Simulation summary

Q: What does DFT-PBEsol give for anti-Ruddlesden–Popper Ca4As2O (ε_[001] = +1%, uniaxial)?
A: The orientationally averaged effective hole mass (harmonic average) is 0.328 mₑ, the total energy per atom referenced to zero strain is 0.650 meV/atom and the uniaxial stress (+ tensile, − compressive) is 1.019 GPa.

Task: estimate the PET-OMat-S (machine-learned potential) result for HfCrN2 in P-6 (remark: not the ground state).
Answer: lowest ω_opt(Γ) (< 0 if imaginary) 121.7 cm^-1

Task: estimate the PBE+U result for Fe2TaNbO8 in Imm2, No. 44 (remark: not the ground state).
Answer: total magnetic moment per atom 0.83 μB/atom

Q: What does DFT (LDA) give for SnP in F-43m?
A: The cell volume per atom is 27.9 Å³ per atom.

Task: estimate the DFT (r2SCAN) result for SnSiGe2 in Pm, No. 6 (-1.5% (100) biaxial strain).
Answer: cell volume per atom 24.3 Å³ per atom

Task: estimate the MACE-MPA-0 (machine-learned potential) result for TiWTe8 in P422, No. 89 (+2.4% (001) biaxial strain).
Answer: total energy per atom referenced to zero strain 9.105 meV/atom and half-trace of the in-plane stress tensor (compression negative) 1.910 GPa

Q: What does DFT-PBEsol give for Na5LiTe6 in P-62m?
A: The calculated E_g is 0.00 eV.

Q: What does PET-OMAD-S (machine-learned potential) give for vacancy-ordered double perovskite Cs2PdCl6 (constrained to the Cs2PdBr6 lattice) (remark: without LO-TO splitting)?
A: The highest-frequency Γ mode without LO–TO splitting is 332 cm^-1.
In experiments on unstrained Cs2PdCl6 (Fm-3m), the highest zone-centre phonon is 338 cm⁻¹ (powder, far-infrared ATR peak).

Task: estimate the PET-OMAD-S (machine-learned potential) result for Ag2HfMoO6 in R-3, No. 148.
Answer: Voigt–Reuss–Hill shear modulus 63.77 GPa, Young's modulus (Voigt–Reuss–Hill average) 171.3 GPa, Voigt-Reuss-Hill Poisson ratio ν_VRH 0.343, v_L (polycrystal) 5.721 km/s, transverse sound velocity v_t of the polycrystalline aggregate 2.798 km/s and Debye temperature (elastic) 409.3 K

Task: estimate the DFT (r2SCAN) result for Sc3InN4 in C2/m, No. 12 (at a pressure of 4.5 GPa).
Answer: calculated E_g 1.37 eV

Task: estimate the PBE+U result for huntite-type GdAl3B4O12.
Answer: total magnetic moment per atom 0.35 μB/atom

Task: estimate the B3LYP result for HfZrO4 in Pmmn, No. 59.
Answer: calculated E_g 6.20 eV

Task: estimate the DFT-PBEsol result for Ba2SiGeF12 in C2/m.
Answer: formation energy -3.32 eV/atom

Q: What does MACE-MPA-0 (machine-learned potential) give for L10 AuAg in P4/mmm (+3% uniaxial strain along [100], other dimensions held)?
A: The total energy per atom referenced to zero strain is 6.333 meV/atom and the uniaxial stress (+ tensile, − compressive) is 3.513 GPa.

Q: What does MACE-MPA-0 (machine-learned potential) give for PbFe2SnO6 in P4/mmm, No. 123 (at a pressure of 6 GPa)?
A: The cell volume per atom is 11.8 Å³ per atom.

Q: What does DFT-PBEsol give for LaCu5 in P6/mmm (on the lattice of LaCo5)?
A: The average nearest-neighbor distance ⟨d_NN⟩ is 2.494 angstrom and the mean radius of the first coordination shell around the copper site is 2.438 angstrom.

Task: estimate the DFT-PBEsol result for fcc Co ((110) biaxial strain, ε_∥ = +1%, ε_⊥ = 0).
Answer: electronic DOS in a window of about ±0.2 eV centered on the Fermi energy 1.187 states/eV per atom, ⟨v_F⟩ 3.714 10⁵ m/s, spin polarization around the Fermi energy -73.71 % and maximum local spin moment 1.758 Bohr magnetons
Experimentally, Co (cubic close-packed (fcc), nanocrystalline, Fm-3m) has an ordered moment of 1.8 μB (film, 21.6 nm, for Co, 300 K, SQUID magnetometry).

Task: estimate the DFT (LDA) result for TaWCo3Cu in R3m, No. 160.
Answer: unit-cell edge length a 4.687 angstrom, lattice constant c 11.23 angstrom, ρ 14.11 g/cm3, average nearest-neighbor distance ⟨d_NN⟩ 2.431 angstrom, shortest Cu–X distance (X in the first shell) 2.306 angstrom and maximum distance from Cu to its first-shell neighbors 2.314 angstrom

Task: estimate the DFT (r2SCAN) result for SnSi7C8 in P3m1.
Answer: electron effective mass 0.39 mₑ

Q: What does PBE+D3(BJ) give for WZ AlAs (+1% (0001) biaxial strain)?
A: The lowest ω_opt(Γ) (< 0 if imaginary) is 67.57 cm^-1.

Task: estimate the SevenNet-0 (machine-learned potential) result for Sc2TiBiO6 in R3, No. 146.
Answer: elastic tensor component C44 49.16 GPa, Voigt-Reuss-Hill Poisson ratio ν_VRH 0.342, v_L (polycrystal) 5.785 km/s, transverse sound velocity v_t of the polycrystalline aggregate 2.835 km/s and Debye temperature (elastic) 405.6 K

Task: estimate the HSE06@PBE result for cubic perovskite SrSnO3.
Answer: calculated E_g 2.67 eV
Experimentally, SrSnO3 (Pnma) has an optical gap of 3.88 eV (298 K, direct allowed transition, undoped, UV-visible absorption).

Q: What does SevenNet-0 (machine-learned potential) give for Cr2VAs2I2 in C2/m, No. 12?
A: The cell volume per atom is 23.2 Å³ per atom.

Task: estimate the DFT-PBE result for In4AlSb5 in Cm, No. 8.
Answer: average distance from the Al site to its 4 nearest neighbors 2.727 angstrom

Q: What does SevenNet-l3i5+D3(BJ) (machine-learned potential) give for InGaS2 in R3m?
A: The lowest ω_opt(Γ) (< 0 if imaginary) is 45.14 cm^-1.

Task: estimate the rev-vdW-DF2 result for SiC in P-6m2 (+2.4% biaxial strain in the (0001) plane).
Answer: lattice strain perpendicular to the (0001) planes -0.599 %

Q: What does revTPSS give for W3Mo in P2/m, No. 10?
A: The electronic DOS in a window of about ±0.2 eV centered on the Fermi energy is 0.456 states/eV per atom and the ⟨v_F⟩ is 7.583 10⁵ m/s.

Q: What does PBE+U give for BaMnNiF7 in C2, No. 5?
A: The cell volume per atom is 13.7 Å³ per atom.

Q: What does DFT-PBEsol give for Rh2O3(II)-type In2O3 (ε_[001] = -2.4%, uniaxial) (remark: doubtful)?
A: The orientationally averaged effective hole mass (harmonic average) is 2.750 mₑ.

Q: What does DFT-PBEsol give for Mo4GaSe4S4 in Cm, No. 8 (ε_[001] = -0.75%, uniaxial)?
A: The maximum local spin moment is 0.140 Bohr magnetons, the total energy per atom referenced to zero strain is 0.328 meV/atom and the uniaxial stress (+ tensile, − compressive) is -0.951 GPa.

Q: What does DFT-PBE give for La2MgMoO6 in R-3?
A: The formation energy is -2.85 eV/atom.

Task: estimate the DFT (r2SCAN) result for half-Heusler LuPtBi in F-43m, No. 216.
Answer: electronic DOS in a window of about ±0.2 eV centered on the Fermi energy 0.049 states/eV per atom